First-principles data

r2SCAN predicts that Fe₈AuAl (Pmma, #51) has an E_form of -0.07 eV per atom. r2SCAN predicts that Co₃Ir (P2/c, #13) has an E_form of 0.05 eV per atom. PBEsol gives Pt2AgHg2 (R-3m) an E_form of 0.08 eV per atom. r2SCAN+rVV10 gives Y5Te4Se4 (P2/m) an E_form of -1.76 eV per atom. r2SCAN predicts that Pt₁₅MoS₁₆ (I-4, #82) has an E_form of -0.47 eV per atom. r2SCAN+rVV10 gives ZnAl₂SnSb₄ (I-4, #82) an E_form of -0.16 eV per atom. r2SCAN+rVV10 gives GdBi₁₇Sb₆TeSe₃₅ (Pm, #6) an E_form of -0.44 eV per atom. HSEsol predicts that Sn₂Ge₃O₈ (R-3m, #166) has an E_form of -1.60 eV per atom. r2SCAN predicts that β-niobium oxyphosphate (Pnma, #62) has an E_form of -2.69 eV per atom. r2SCAN gives Zr₄C₃N (R-3m, #166) an E_form of -1.28 eV per atom. r2SCAN predicts that Rb₂Cr₂O₇ (rubidium dichromate) (C2/c, #15) has an E_form of -2.03 eV per atom. r2SCAN+rVV10 gives K₂Ta₃Ru₈In₂Sn₅ (P-4m2, #115) an E_form of -0.30 eV per atom. r2SCAN+D4 predicts that In₂Se₅ (P2₁2₁2₁, #19) has an E_form of -0.46 eV per atom. r2SCAN+rVV10 predicts that Tl₃AsTe₃ (P2₁3, #198) has an E_form of -0.23 eV per atom. r2SCAN predicts that TaCo₈ (P-31m, #162) has an E_form of 0.05 eV per atom. r2SCAN+rVV10 gives beta-antimony trioxide an E_form of -1.45 eV per atom. As measured, it has a formation enthalpy of -708.7 kJ/mol (298 K, assessed thermochemical value).